Calculations on MoW (space group Cmme) (under biaxial strain of +2% in the (010) plane, other dimensions fixed) with MACE-MPA-0 (machine-learned potential) (remark: without LO-TO splitting) yield a top optical phonon of 196 cm-1.
Calculations on Al₂CuNi (space group Cmmm) with EAM (force field) (remark: without LO-TO splitting) yield a top optical phonon of 320 cm-1.
With MEAM (force field), we obtain for iron palladium (FePd) (space group Pm-3m) (remark: not the ground state; without LO-TO splitting) a top optical phonon of 244 cm-1.
Calculations on AlGaIn₂O₆ (space group P-6m2) with LDA (remark: without LO-TO splitting) yield a top optical phonon of 739 cm-1.
Calculations on GeSe₂Sn (space group Pmc2₁) (-1.5% uniaxial deformation along [100]) with rVV10 (remark: without LO-TO splitting) yield a top optical phonon of 203 cm-1.
With CHGNet 0.3.0 (machine-learned potential), we obtain for 4H-germanium (space group P6₃/mmc) ((0001)-plane biaxial strain: +2.25%) (remark: without LO-TO splitting) a top optical phonon of 205 cm-1. When unstrained Ge (diamond, Fd-3m) is measured, the highest zone-centre phonon is 300.7 cm⁻¹ (single crystal, 298 K, Raman scattering).
Calculations on BiGe₂KO₆ (space group I-42m) with MACE-MPA-0 (machine-learned potential) (remark: without LO-TO splitting) yield a top optical phonon of 655 cm-1.
With rigid-ion Morse (force field), we obtain for Ge₂O₈SiSn (space group P2/m) ([001]–[010] shear strain: +2.25%) (remark: without LO-TO splitting) a top optical phonon of 958 cm-1.
Calculations on Hg3STe2 (space group I-4m2) with MACE-MPA-0 (machine-learned potential) (remark: without LO-TO splitting) yield a top optical phonon of 197 cm-1.
With PET-OMat-S (machine-learned potential), we obtain for Mo₃N₄V (space group P-3m1) (remark: without LO-TO splitting) a top optical phonon of 600 cm-1.
With GFN1-xTB (tight binding), we obtain for fluorite-type CoSi2 (space group Fm-3m) (at 12 GPa) (remark: without LO-TO splitting) a top optical phonon of 392 cm-1.
With rigid-ion Morse (force field), we obtain for GeO₄Si (space group Cmmm) ([001]–[100] shear strain: +1.12%) (remark: without LO-TO splitting) a top optical phonon of 1003 cm-1.
Calculations on cubic perovskite PbMoO3 (space group Pm-3m) (at 6 GPa) with PET-OMAD-S (machine-learned potential) (remark: without LO-TO splitting) yield a top optical phonon of 609 cm-1.
With PBE, we obtain for Li₂OSeZn (space group P4/mmm) (+1.2% uniaxial deformation along [100]) (remark: without LO-TO splitting) a top optical phonon of 495 cm-1.
With GFN1-xTB (tight binding), we obtain for gallium nitride (GaN) (+2% uniaxial deformation along [1-100]) (remark: without LO-TO splitting) a top optical phonon of 458 cm-1. When unstrained GaN (P63mc) is measured, the highest zone-centre phonon is 692 cm⁻¹ (300 K, inelastic x-ray scattering).
Calculations on indium monotelluride (InTe) (space group P6₃/mmc) ((0001)-plane biaxial strain: -2.4%) with PET-MAD-S 1.6+D3(BJ) (machine-learned potential) (remark: without LO-TO splitting) yield a top optical phonon of 216 cm-1.
Calculations on InO₃Sc (space group R3c) ((0001)-plane biaxial strain: -4.5%) with PET-OMAD-S (machine-learned potential) (remark: without LO-TO splitting) yield a top optical phonon of 669 cm-1.
With PET-OMat-S (machine-learned potential), we obtain for AlBi₂O₆Ti (space group R3) (remark: without LO-TO splitting) a top optical phonon of 641 cm-1.
Calculations on L12 PdAu3 (space group Pm-3m) with PET-OMat-S (machine-learned potential) (remark: without LO-TO splitting) yield a top optical phonon of 157 cm-1.
With MACE-MPA-0 (machine-learned potential), we obtain for Al₃O₆Y (space group R3) (-1.2% uniaxial deformation along [0001]) (remark: without LO-TO splitting) a top optical phonon of 742 cm-1.
With GFN1-xTB (tight binding), we obtain for Bi₅SbSe₆ (space group P3m1) (remark: without LO-TO splitting) a top optical phonon of 229 cm-1.
Calculations on CoNiRuSi₆ (space group P3m1) with MACE-MPA-0 (machine-learned potential) (remark: without LO-TO splitting) yield a top optical phonon of 358 cm-1.
With MACE-MPA-0 (machine-learned potential), we obtain for cubic Cl₃CsHg (space group Pm-3m) (+0.75% uniaxial deformation along [110]) (remark: without LO-TO splitting) a top optical phonon of 190 cm-1.
Calculations on AuGePd₂ (space group Fm-3m) with PET-OMat-S (machine-learned potential) (remark: without LO-TO splitting) yield a top optical phonon of 149 cm-1.
Calculations on lithium calcium germanate (Li₂CaGeO₄) (space group I-42m) ((001)-plane biaxial strain: -1%) with PBEsol (remark: without LO-TO splitting) yield a top optical phonon of 709 cm-1.
With rigid-ion Morse (force field), we obtain for Al₂BaO₆Zr (space group I-42m) (remark: without LO-TO splitting) a top optical phonon of 828 cm-1.
With MACE-MPA-0 (machine-learned potential), we obtain for Hg₂Mn₃O₅ (space group I4/mmm) (remark: without LO-TO splitting) a top optical phonon of 396 cm-1.
With SevenNet-l3i5 (machine-learned potential), we obtain for H₂InKO₂ (space group Amm2) (remark: without LO-TO splitting) a top optical phonon of 3699 cm-1.
Calculations on 1T-TaSe2 (space group P-3m1) with optB88-vdW (remark: without LO-TO splitting) yield a top optical phonon of 250 cm-1.
With PBE, we obtain for ScIn2GaN4 (space group Cm) (remark: without LO-TO splitting) a top optical phonon of 614 cm-1.
Calculations on Ge₃Si₅ (space group P-43m) (2 GPa) with LDA (remark: without LO-TO splitting) yield a top optical phonon of 489 cm-1.
With PET-OMat-S (machine-learned potential), we obtain for potarite (HgPd) ((001)-plane biaxial strain: +3%) (remark: without LO-TO splitting) a top optical phonon of 141 cm-1.